compound & symmetry & case & theory & remark & result & experimental value \\
\hline
wurtzite GaN & P63mc & on the lattice of AlN & MACE-MPA-0 (machine-learned potential) & - & G_VRH 93.52 GPa; aggregate Young's modulus Y (VRH) 246.6 GPa; second-order elastic constant C11 381.2 GPa; second-order elastic constant C12 188.8 GPa; second-order elastic constant C13 135.6 GPa; second-order elastic constant C33 359.2 GPa & unstrained GaN (P63mc): shear modulus 118 GPa, Young's modulus 295 GPa (nanoindentation), C11 390 GPa (298 K), C13 106 GPa (single crystal, 300 K); unstrained GaN (wurtzite, P63mc): C12 129.2 GPa (single crystal, 303 K, resonant ultrasound spectroscopy with laser-Doppler interferometry), C33 398 GPa \\
2H-zinc sulphide & - & - & PBEsol & - & G_VRH 33.70 GPa; aggregate Young's modulus Y (VRH) 88.41 GPa; second-order elastic constant C11 125.4 GPa; second-order elastic constant C12 59.46 GPa; second-order elastic constant C13 46.36 GPa & shear modulus 33.3 GPa (single crystal), Young's modulus 87.3 GPa (single crystal), C11 122 GPa (single crystal, ultrasonic), C12 59 GPa (single crystal, ultrasonic), C13 50.9 GPa \\
scandium gallium aluminum oxide ScGa₂AlO₆ & R3 & - & PBE & - & G_VRH 88.41 GPa; aggregate Young's modulus Y (VRH) 229.9 GPa; second-order elastic constant C11 348.9 GPa; second-order elastic constant C12 160.3 GPa; second-order elastic constant C13 107.0 GPa & - \\
Cd2SeTe & P3m1 & - & PBEsol & - & G_VRH 14.02 GPa; aggregate Young's modulus Y (VRH) 38.16 GPa; second-order elastic constant C11 65.85 GPa; second-order elastic constant C12 38.76 GPa; second-order elastic constant C13 32.21 GPa; second-order elastic constant C33 74.10 GPa & - \\
wurtzite cadmium sulphide & P6₃mc & - & PBEsol & - & G_VRH 17.32 GPa; aggregate Young's modulus Y (VRH) 47.51 GPa; second-order elastic constant C11 86.06 GPa; second-order elastic constant C12 52.73 GPa; second-order elastic constant C13 45.41 GPa & shear modulus 15 GPa, Young's modulus 45 GPa, C11 90.7 GPa, C12 54 GPa, C13 47.9 GPa \\
barium calcium molybdenum oxide Ba₂CaMoO₆ & Fm-3m & - & LDA & - & G_VRH 77.19 GPa; aggregate Young's modulus Y (VRH) 194.8 GPa; second-order elastic constant C11 275.8 GPa; second-order elastic constant C12 66.40 GPa; second-order elastic constant C44 62.84 GPa & - \\
In₆P₃As₂Sb & P1 & - & MACE-MPA-0+D3(BJ) (machine-learned potential) & - & G_VRH 22.88 GPa; aggregate Young's modulus Y (VRH) 61.08 GPa; VRH Poisson's ratio 0.335; H_V (empirical estimate) 3.455 GPa; aggregate compressional wave velocity V_P 4.208 km/s; aggregate shear-wave velocity V_S 2.098 km/s & - \\
strontium tin niobium oxide Sr₂SnNbO₆ & Pmm2 & - & SevenNet-0 (machine-learned potential) & doubtful & G_VRH 69.87 GPa; aggregate Young's modulus Y (VRH) 179.8 GPa; VRH Poisson's ratio 0.286; aggregate compressional wave velocity V_P 6.375 km/s; aggregate shear-wave velocity V_S 3.487 km/s; Debye temperature from elastic constants 480.9 K & - \\
titanium palladium nickel silicide TiPdNi₂Si₄ & Pm & - & PET-OMat-S (machine-learned potential) & - & G_VRH 48.21 GPa; aggregate Young's modulus Y (VRH) 129.5 GPa & - \\
InSi₂NbO₈ & I-4m2 & - & PET-MAD-S 1.6 (machine-learned potential) & - & G_VRH 97.44 GPa; aggregate Young's modulus Y (VRH) 255.3 GPa; second-order elastic constant C11 392.1 GPa; second-order elastic constant C12 81.00 GPa; second-order elastic constant C13 156.8 GPa; second-order elastic constant C33 473.7 GPa & - \\
magnesium zinc oxide Mg₅ZnO₆ & P4/mmm & - & r2SCAN & - & G_VRH 123.1 GPa; aggregate Young's modulus Y (VRH) 297.9 GPa; second-order elastic constant C11 348.8 GPa; second-order elastic constant C12 57.10 GPa; second-order elastic constant C13 106.3 GPa & - \\
barium tin zirconium oxide Ba₂SnZrO₆ & P4/mmm & - & PBEsol & - & G_VRH 97.46 GPa; aggregate Young's modulus Y (VRH) 242.3 GPa; second-order elastic constant C11 299.3 GPa; second-order elastic constant C12 83.11 GPa; second-order elastic constant C13 85.79 GPa & - \\
Ba2OsInO6 & Fm-3m & - & r2SCAN & not the ground state & G_VRH 86.57 GPa; aggregate Young's modulus Y (VRH) 220.3 GPa; second-order elastic constant C11 285.9 GPa; second-order elastic constant C12 98.78 GPa; second-order elastic constant C44 82.21 GPa; largest on-site spin moment 1.375 μB & - \\
Ge₇Sn & Cm & - & PBEsol & - & G_VRH 40.87 GPa; aggregate Young's modulus Y (VRH) 100.6 GPa; VRH Poisson's ratio 0.231; H_V (empirical estimate) 6.172 GPa; aggregate compressional wave velocity V_P 4.662 km/s; aggregate shear-wave velocity V_S 2.759 km/s & - \\
Bi2TeSe & P3m1 & - & PET-OMat-S+D3(BJ) (machine-learned potential) & - & G_VRH 18.40 GPa; aggregate Young's modulus Y (VRH) 48.12 GPa; second-order elastic constant C11 68.02 GPa; second-order elastic constant C12 26.08 GPa; second-order elastic constant C13 32.82 GPa; second-order elastic constant C33 56.19 GPa & - \\
Zn₄Te₃Se & P-43m & - & Stillinger-Weber (force field) & - & G_VRH 25.76 GPa; aggregate Young's modulus Y (VRH) 68.17 GPa; second-order elastic constant C11 91.38 GPa; second-order elastic constant C12 50.80 GPa; second-order elastic constant C44 30.21 GPa & - \\
intermetallic Fe₂Pt₂Co₃ & I4/mmm & - & MACE-MPA-0 (machine-learned potential) & - & G_VRH 86.05 GPa; aggregate Young's modulus Y (VRH) 225.1 GPa; second-order elastic constant C11 369.9 GPa; second-order elastic constant C12 70.02 GPa; second-order elastic constant C13 164.4 GPa; second-order elastic constant C33 229.2 GPa & - \\
trigonal magnesium bismuthide & - & - & PBE & doubtful & G_VRH 14.59 GPa; aggregate Young's modulus Y (VRH) 38.95 GPa; second-order elastic constant C11 60.39 GPa; second-order elastic constant C12 36.00 GPa; second-order elastic constant C13 23.03 GPa; second-order elastic constant C33 68.99 GPa & shear modulus 13.4 GPa (resonant ultrasound spectroscopy), Young's modulus 36 GPa (by resonant ultrasound spectroscopy) \\
tiemannite (mercuric selenide) & - & - & LDA & - & G_VRH 14.92 GPa; aggregate Young's modulus Y (VRH) 41.17 GPa; second-order elastic constant C11 67.28 GPa; second-order elastic constant C12 51.94 GPa; second-order elastic constant C44 23.24 GPa; VRH Poisson's ratio 0.380 & shear modulus 14.8 GPa (isotropic average of measured elastic constants), C11 62.2 GPa (ultrasonic wave velocities), C12 44 GPa (300 K), C44 22 GPa (cubic), Poisson's ratio 0.361 (isotropic average of measured elastic constants) \\
wurtzite indium(III) nitride & P6₃mc & - & PBE+SOC & - & G_VRH 47.24 GPa; aggregate Young's modulus Y (VRH) 123.9 GPa; second-order elastic constant C11 180.2 GPa; second-order elastic constant C12 84.07 GPa; second-order elastic constant C13 69.17 GPa; second-order elastic constant C33 181.8 GPa & C12 104 GPa (298 K); InN (P63mc): C11 225 GPa (film, grazing-incidence inelastic x-ray scattering), C13 108 GPa (film, grazing-incidence inelastic x-ray scattering), C33 265 GPa (film, grazing-incidence inelastic x-ray scattering) \\
β′-AgZn & Pm-3m & - & PBEsol & doubtful & G_VRH 26.99 GPa; aggregate Young's modulus Y (VRH) 75.16 GPa; second-order elastic constant C11 123.3 GPa; VRH Poisson's ratio 0.392 & C11 101.9 GPa (ultrasonic pulse-echo data of Matsuo 1980) \\
MgVO3 & Pm-3m & - & CHGNet 0.3.0 (machine-learned potential) & - & G_VRH 44.81 GPa; aggregate Young's modulus Y (VRH) 124.3 GPa; second-order elastic constant C11 227.7 GPa; second-order elastic constant C12 160.6 GPa; second-order elastic constant C44 54.35 GPa; VRH Poisson's ratio 0.387 & - \\
iron aluminum tin silicide Fe₆Al₂SnSi₃ & P3m1 & - & PET-OMat-S (machine-learned potential) & - & G_VRH 88.96 GPa; aggregate Young's modulus Y (VRH) 224.9 GPa; second-order elastic constant C11 319.2 GPa; second-order elastic constant C12 118.8 GPa; second-order elastic constant C13 68.20 GPa; second-order elastic constant C33 290.2 GPa & - \\
rutile titania & - & - & PBEsol & - & G_VRH 112.1 GPa; aggregate Young's modulus Y (VRH) 289.0 GPa; energy relative to the C2/c phase -103.2 meV per atom; VRH Poisson's ratio 0.289 & shear modulus 111 GPa (rutile), Young's modulus 283 GPa (rutile, ceramic), Poisson's ratio 0.28 (rutile) \\
Sc₂O₂Se & I4/mmm & - & SevenNet-0 (machine-learned potential) & - & G_VRH 20.96 GPa; aggregate Young's modulus Y (VRH) 58.51 GPa; second-order elastic constant C11 193.8 GPa; second-order elastic constant C12 61.46 GPa; second-order elastic constant C13 43.63 GPa; second-order elastic constant C33 163.0 GPa & - \\
Ga2AlAs2Bi & I-4m2 & on the lattice of Ga2AlAs2Sb & PET-MAD-S 1.6 (machine-learned potential) & - & G_VRH 36.55 GPa; aggregate Young's modulus Y (VRH) 92.72 GPa; second-order elastic constant C11 119.5 GPa; second-order elastic constant C12 31.38 GPa; second-order elastic constant C13 50.83 GPa; second-order elastic constant C33 95.26 GPa & - \\
anti-K2NiF4-type Ca₄Sb₂O & - & - & PET-OMAD-S (machine-learned potential) & - & G_VRH 33.92 GPa; aggregate Young's modulus Y (VRH) 83.28 GPa; second-order elastic constant C11 102.0 GPa; second-order elastic constant C12 29.51 GPa; second-order elastic constant C13 25.61 GPa; second-order elastic constant C33 94.01 GPa & - \\
lanthanum bismuth indium oxide La₂BiInO₆ & P-6m2 & - & MACE-MPA-0 (machine-learned potential) & - & G_VRH 40.08 GPa; aggregate Young's modulus Y (VRH) 107.3 GPa; second-order elastic constant C11 170.5 GPa; second-order elastic constant C12 102.1 GPa; second-order elastic constant C13 79.59 GPa; second-order elastic constant C33 146.0 GPa & - \\
LaTiRu2O6 & R3 & - & MACE-MPA-0 (machine-learned potential) & - & G_VRH 34.52 GPa; aggregate Young's modulus Y (VRH) 97.13 GPa; second-order elastic constant C11 229.8 GPa; second-order elastic constant C12 160.5 GPa; second-order elastic constant C13 147.6 GPa; second-order elastic constant C33 201.1 GPa & - \\
monoclinic hafnia & P2₁/c & - & PBE & - & G_VRH 94.98 GPa; aggregate Young's modulus Y (VRH) 245.7 GPa; energy relative to the P42/nmc phase -53.35 meV per atom; VRH Poisson's ratio 0.293; aggregate compressional wave velocity V_P 5.743 km/s & shear modulus 109.2 GPa (powder, sonic resonance at room temperature), Young's modulus 240 GPa (monoclinic, 298 K); HfO2 (phase not stated): Poisson's ratio 0.2 \\
intermetallic CoRhAl & P3m1 & - & SevenNet-0 (machine-learned potential) & - & G_VRH 48.61 GPa; aggregate Young's modulus Y (VRH) 132.8 GPa; second-order elastic constant C11 239.4 GPa; second-order elastic constant C12 143.9 GPa; second-order elastic constant C13 106.2 GPa; second-order elastic constant C33 295.0 GPa & - \\
WZ aluminum arsenide & - & - & PBEsol & - & G_VRH 38.13 GPa; aggregate Young's modulus Y (VRH) 97.26 GPa; second-order elastic constant C11 128.4 GPa; second-order elastic constant C12 50.43 GPa; second-order elastic constant C13 36.29 GPa & AlAs (F-43m): shear modulus 44 GPa, Young's modulus 116 GPa \\